Calculated properties

AgZn (P4/mmm) was studied in DFT-PBE, where its mass per unit volume equals 8.907 g cm⁻³, its avg. NN distance rNN equals 2.758 angstrom and its min. NN distance for Ag equals 2.758 angstrom.

orthorhombic SiS2 (#72) (at p = 4 GPa) was studied in DFT-r2SCAN, where its CBM effective mass equals 0.59 m₀.

Within PET-OMat-S (machine-learned potential), Li4InGe (P-6m2) is found to have a volume of 17 Å³/atom.

A 2D form of MoSe2 (biaxial strain ε∥ = -0.5%) was studied in GFN1-xTB (tight binding), where its theoretical band-gap energy equals 1.4 eV.

Cd4SSe2Te (#156) ((0001) in-plane biaxial strain of -2%) was studied in DFT-PBEsol, where its strain component in the direction normal to (0001) equals 1.874 %.

GaAlNAs (#25) (with the lattice vectors of GaAlNP) was studied in DFT-PBE, where its electronic DOS in a window of about ±0.2 eV centered on the Fermi energy equals 0.138 states/eV per atom, its arithmetic mean of the Voigt and Reuss shear moduli equals 48.54 GPa, its Hill Young's modulus EH equals 129.4 GPa, its ν_VRH equals 0.333, its aggregate compressional wave velocity VP equals 6.252 km/s and its transverse wave speed cT in a polycrystalline solid equals 3.126 km/s.

ordered In0.5Ga0.5Se (#187) ((0001) in-plane biaxial strain of +0.8%) was studied in PBE+D3(BJ), where its mh* (harmonic average over directions) equals 0.124 m₀, its E_strain equals 0.862 meV per atom and its average in-plane normal stress (+ tensile, − compressive) equals 0.695 GPa.

Within DFT-PBEsol, SnWO5 (#6) is found to have a d_min(Sn–first shell) of 1.953 angstrom and a maximum first-shell bond length around tin of 2.167 angstrom.

RuIrCo (#156) (+2% [11-20] uniaxial strain) was studied in DFT-PBEsol, where its volume equals 13 Å³/atom.

A sheet of SnGeO4 (+1.6% uniaxial strain along a shortest lattice vector) was studied in DFT-PBEsol, where its ionization potential (IP) equals 8.4 eV.

Within MACE-MPA-0 (machine-learned potential), L12 Pd3Pt (Pm-3m) (on the lattice of Pd3Fe) is found to have an arithmetic mean of the Voigt and Reuss shear moduli of 68.81 GPa, a Hill Young's modulus EH of 187.1 GPa, a second-order elastic constant C11 of 270.8 GPa, a second-order elastic constant C12 of 198.0 GPa, a second-order elastic constant C44 of 105.2 GPa and a ν_VRH of 0.360.

Within DFT-r2SCAN, C (#206) is found to have a theoretical minimum direct energy gap of 2.684 eV. When C (Fd-3m) is measured, the smallest direct gap is 7.3 eV (ultraviolet reflectance with Kramers-Kronig analysis).

ordered ZnTe0.75S0.25 (#8) (+2% [010] uniaxial strain) was studied in DFT-PBEsol, where its a-axis length equals 15.37 angstrom, its b lattice parameter equals 4.251 angstrom, its lattice parameter c equals 7.137 angstrom, its mass per unit volume equals 5.431 g cm⁻³, its avg. NN distance rNN equals 2.484 angstrom and its d_min(S–first shell) equals 2.364 angstrom.

Within BLYP, α-Si3N4 (P31c) is found to have a mh* (harmonic average over directions) of 1.450 m₀.

Within DFT-r2SCAN, Co6PtNi (#187) (remark: doubtful: it includes the strain energy of another functional's geometry) is found to have a formation energy per atom of -0.1 eV atom⁻¹.

Within PW91, PtS (P42/mmc) (+2% biaxial strain in the (001) plane) is found to have an E_strain of 7.008 meV per atom and an average in-plane normal stress (+ tensile, − compressive) of 3.003 GPa.

Within LDA+SOC, SnSSe (#186) is found to have an electronic DOS in a window of about ±0.2 eV centered on the Fermi energy of 0.374 states/eV per atom.

A 2D form of PtPdSe2S2 (uniaxially strained by +1% along a shortest lattice vector) was studied in DFT-PBE, where its a-axis length equals 5.671 angstrom, its b lattice parameter equals 5.738 angstrom, its avg. NN distance rNN equals 2.306 angstrom, its vertical distance between the top and bottom atoms equals 1.372 angstrom, its d_min(Pt–first shell) equals 2.322 angstrom and its maximum first-shell bond length around platinum equals 2.458 angstrom.

Within DFT-PBEsol, a 2D form of Fe2SbCl (with the lattice vectors of Fe2AsCl) is found to have an electronic DOS in a window of about ±0.2 eV centered on the Fermi energy of 0.385 states/eV per atom, a spin polarisation in the vicinity of the Fermi level of 33.18 % and a largest on-site spin moment of 2.373 μ_B.

ordered Al0.5Ga1.5O3 (#146) ((0001) in-plane biaxial strain of +3%) was studied in DFT-PBE, where its lowest optical phonon frequency at Γ (imaginary shown as negative) equals 146.3 cm-1, its mean clamped-ion dielectric constant equals 4.345, its orientationally averaged refractive index in the long-wavelength limit equals 2.084 and its birefringence (ne − no) equals -0.056.

BaFe2S4 (#87) (-0.5% [001] uniaxial strain) was studied in DFT (LDA), where its volume equals 19 Å³/atom.

Within PET-OMat-S (machine-learned potential), InGa3As2Sb2 (#38) (+4.5% biaxial strain parallel to (010), zero out-of-plane strain) is found to have an E_strain of 36.87 meV per atom and an average in-plane normal stress (+ tensile, − compressive) of 4.145 GPa.

Hf2GeSiO8 (#82) was studied in rSCAN, where its theoretical minimum direct energy gap equals 5.405 eV.

Within vdW-DF-cx, ordered Ge0.5Si0.5O2 (#65) is found to have a volume of 9 Å³/atom.

wurtzite BeS (P63mc) was studied in DFT-PBE, where its mass per unit volume equals 2.349 g cm⁻³, its avg. NN distance rNN equals 2.110 angstrom, its a-axis length equals 3.439 angstrom, its lattice parameter c equals 5.667 angstrom and its mean distance d_avg of the 4 nearest atoms from the S site equals 2.113 angstrom. Experiment gives BeS (cubic, F-43m) a density of 2.36 g/cm³ (298 K).

Within PET-OMat-S (machine-learned potential), a 2D form of GeSe (biaxial strain ε∥ = +3%) is found to have an E_strain of 10.48 meV per atom and an average in-plane stress σ2D (+ tensile, − compressive) of 1.187 N/m.

Within DFT-PBEsol, CdZn2S2Se (#156) is found to have a volume of 22 Å³/atom.

Within DFT-PBE, AgCu2Co2 (#160) (with the lattice vectors of AgCu2Al2) is found to have an electronic DOS in a window of about ±0.2 eV centered on the Fermi energy of 1.123 states/eV per atom, a spin polarisation in the vicinity of the Fermi level of -71.89 % and a largest on-site spin moment of 1.815 μ_B.

Within DFT-PBE, dolomite-type MgB2SnO6 is found to have a theoretical minimum direct energy gap of 3.680 eV.

HfVCN (R3m) was studied in DFT-PBEsol, where its formation energy per atom equals -1.1 eV atom⁻¹.

Cd2HgS2Se (#156) was studied in PBE+D3(BJ) (remark: doubtful: the gap is so narrow that the bands may be inverted), where its mh* (harmonic average over directions) equals 0.094 m₀.

Within PET-MAD-S 1.6 (machine-learned potential), CoNi3Si8 (#47) is found to have a lowest optical phonon frequency at Γ (imaginary shown as negative) of 143.8 cm-1.